Computed values

When filled skutterudite Fe4P12Y is calculated with HSE, the bulk modulus B0 is 171 GPa. Measurements on it find a bulk modulus of 144 GPa (filled skutterudite).

We ran HSE on the tetragonal BaScSn(100) surface (space group P4/nmm, No. 129) (12.4-Å-thick slab) (remark: doubtful: it includes the strain energy of another functional's geometry) and found that its surface energy is 0.8 J m-2.

When the point defect Y_Sc^{×} (site 2 of 4) in monoclinic AlN6Sc4Y (space group Cm, No. 8) (24 atoms/cell) is calculated with r²SCAN0, the calculated largest gap near EF is 2.190 eV and the calculated gap between the highest occupied and lowest unoccupied levels is 2.190 eV.

We ran r²SCAN on the hexagonal Ag2AuPt(11-20) surface (space group P-6m2, No. 187) (8.4-Å-thick slab) and found that its nearest-neighbor distance averaged over all atoms is 2.737 Å, its geometric slab thickness excluding atomic radii is 7.220 Å and its smallest interatomic separation is 2.587 Å.

When the rhombohedral Cu2NiSr(11-20) surface (space group R3m, No. 160) (6.2-Å-thick slab) is calculated with AM05, the workfunction is 3.0 eV.

We ran GGA-PBEsol on the monoclinic BiLaO4(001) surface (space group C2/c, No. 15) (8.3-Å-thick slab) and found that its ionization energy is 5.8 eV.

We ran v2-sregTM on the point defect Al_Rh in face-centered cubic Rh (1-in-27 replacement) and found that its density of states within about 0.4 eV of the Fermi energy is 1.341 states/eV per atom.

When a neutral S vacancy (site 2 of 4) in MnS2 (space group Pm) (24-atom cell) is calculated with r²SCAN+rVV10, the density of states within about 0.4 eV of the Fermi energy is 0.183 states/eV per atom.

We ran HSE on the point defect Ca_Pd^{×} in tetragonal Ca2InPd (space group P4/mmm, No. 123) (32 atoms/cell) and found that its density of states within about 0.4 eV of the Fermi energy is 0.467 states/eV per atom.

When the (010) surface of Pb3SSe2 (space group P21/m) (8.5 Å film) is calculated with TPSS, the calculated Eg^dir is 1.412 eV.

When the point defect V_Mg^{×} (9-fold site) in tetragonal La3Mg4Sc (space group P4/mmm, No. 123) (32-atom simulation cell, with respect to the elemental phases) is calculated with MS-B86bl (remark: doubtful: it includes the strain energy of another functional's geometry), the energy of formation is 1.5 eV.

We ran PET-MAD-S 1.6 (machine-learned potential) on the point defect Al_Nb^{×} in tetragonal Al9NbTa2 (space group I4/mmm, No. 139) (48-atom simulation cell, with respect to the elemental phases) and found that its energy of formation is 2.9 eV.

When Nb8B3C (space group C2/m) is calculated with MACE-MPA-0 (machine-learned potential), the aggregate shear-wave velocity VS is 2.492 km/s and the θD^el is 344.9 K.

We ran r²SCAN+D3(BJ) on monoclinic AgCNS (space group P2_1/m, No. 11) and found that its cell volume per atom is 18 Å³ per atom. As measured, AgCNS (C2/c) has a volume of 18.00 Å³/atom (293 K, diffraction).

When the point defect V_Cr^{×} in rhombohedral Cr3GaHfSe8 (space group R3m, No. 160) (26 atoms/cell) is calculated with GGA-PBEsol, the density of states within about 0.4 eV of the Fermi energy is 0.380 states/eV per atom, the spin polarisation of the electronic states near the Fermi level is 58.47 %, the total spin magnetic moment of the cell is 12.02 Bohr magnetons and the largest on-site spin moment is 2.731 Bohr magnetons.

When the hexagonal In3La3NiPt2(10-10) surface (space group P-62m, No. 189) (13.1-Å-thick slab) is calculated with r²SCAN, the density of states within about 0.2 eV of the Fermi energy is 0.780 states/eV per atom.

When hexagonal Ba3Ca2O6Sr (space group P-62m, No. 189) is calculated with r²SCAN, the density ρ is 5.309 g/cm3, the nearest-neighbor distance averaged over all atoms is 2.541 Å, the cell length a is 6.214 Å, the c-axis lattice parameter is 6.321 Å, the mean Sr–neighbor distance (6 nearest neighbors) is 2.595 Å and the mean Ca–neighbor distance (6 nearest neighbors) is 2.504 Å.

We ran HSE on a (110) surface slab of CrMo (about 10 Å thick, with titanium in place of the outermost chromium) and found that its workfunction is 5.0 eV.

When the point defect P_N in tetragonal La2N2Zn (space group I4/mmm, No. 139) (1-in-10 replacement) is calculated with r²SCAN, the substitution energy is 0.6 eV.

When the (010) surface of CuZn3Ga (space group Cmcm) (23.0 Å film) is calculated with optPBE-vdW, the density of states within about 0.2 eV of the Fermi energy is 0.286 states/eV per atom.

We ran GGA-PBEsol on rhombohedral Bi2Sr3 (space group R-3, No. 148) and found that its formation energy is -0.9 eV atom⁻¹.

We ran r²SCAN on the point defect Sr_Ba (9-fold site) in orthorhombic BaGe2 (1-in-16 replacement) and found that its cell length a is 9.130 Å, its cell parameter along the b axis is 6.832 Å, its c-axis lattice parameter is 11.68 Å, its ⟨d⟩ from the doped site to its 9 NNs is 3.451 Å and its atomic volume change ΔΩ/Ω0 is -0.849 %.

We ran r²SCAN on a neutral Cu vacancy (5-fold site) in Ba2MgCu3As4 (space group P-4m2) (30-atom cell, from the pure elements) and found that its energy of formation is 0.6 eV.

We ran GGA-PBEsol on the point defect O_F in rutile F2Mg (12.5% O doping) and found that its total spin magnetic moment of the cell is 1 Bohr magnetons and its largest on-site spin moment is 0.782 Bohr magnetons.